Calculated properties

| Crystal | Symmetry | Case | Functional | Remark | Result | experiment |
|---|---|---|---|---|---|---|
| monoclinic Pd5Sn(100) slab | C2/m | film 16.5 angstroms in thickness | r2SCAN | - | E_surf 1.59 J m-2 | - |
| tetragonal Mg2Cd3HgTe6 | P-4m2 | neutral Mg self-interstitial (Mg_{i}), 24-atom cell, chemical potentials of the pure elements | HSE06 | doubtful: it includes the strain energy of another functional's geometry | defect formation energy 0.03 eV | - |
| tetragonal Nb5Ru3 | P4/mmm | neutral Ru-site vacancy (V_{Ru}) (site 2 of 2), 32-atom simulation cell | HISS | - | N(E) within ~0.4 eV of E_F 0.608 states/eV per atom | - |
| orthorhombic Y2Pt3ZnGa4 | C222 | Cu-on-Pt substitution (Cu_{Pt}) (4-fold site), 1-in-9 replacement | PBEsol | - | N(E) within ~0.4 eV of E_F 0.501 states/eV per atom | - |
| CaNbO3 | Pnma | - | HSE06 | - | theoretical electronic band gap 0.00 eV | - |
| monoclinic Na2Sb2SeS3 | Pm | - | PBEsol | - | lowest photon energy hν with α ≥ 10 μm⁻¹ 2.039 eV; reflectance R at λ = 589 nm 41.12 %; refractive index n (λ = 589 nm) 4.505; imaginary part of the refractive index at 589 nm 0.551; refractive index n (λ = 193 nm) 0.740; imaginary part of the refractive index at 193 nm 1.615 | - |
| 2H-CuAlO2 | P63/mmc | Mn substituting for Cu, 1 in 8 | r2SCAN | - | lattice constant a 2.845 angstrom; c 11.36 angstrom; mean dopant-site bond length (CN = 2) 1.906 angstrom; ΔV_atom/V_atom 0.631 % | - |
| Ba2UCoO6 | Fm-3m | - | r2SCAN | - | net spin moment 0.30 μB per atom | - |
| MgSc3Ir2 | - | (110) film, roughly 9 angstroms thick, using the ordered phase's crystallographic axes, outermost iridium atoms replaced by rhodium | HISS | - | workfunction 3.79 eV | - |
| tetragonal Sr2ZnReO6 | I4/m | - | SevenNet-l3i5 (machine-learned potential) | - | mean atomic volume 12.9 A^3/atom | volume = 12.46 Å³/atom (diffraction) |
| hexagonal Fe7B3 | P63mc | C-on-B substitution (C_{B}), 1-in-12 replacement | HSE06 | - | N(E) within ~0.4 eV of E_F 0.250 states/eV per atom; spin polarization near the Fermi level -35.08 %; total spin magnetic moment of the cell 68.41 Bohr magnetons; largest atomic spin magnetic moment 2.763 Bohr magnetons | - |
| monoclinic InAu2Sb | Pm | - | HSE06 | - | N(E) within ~0.4 eV of E_F 0.350 states/eV per atom | - |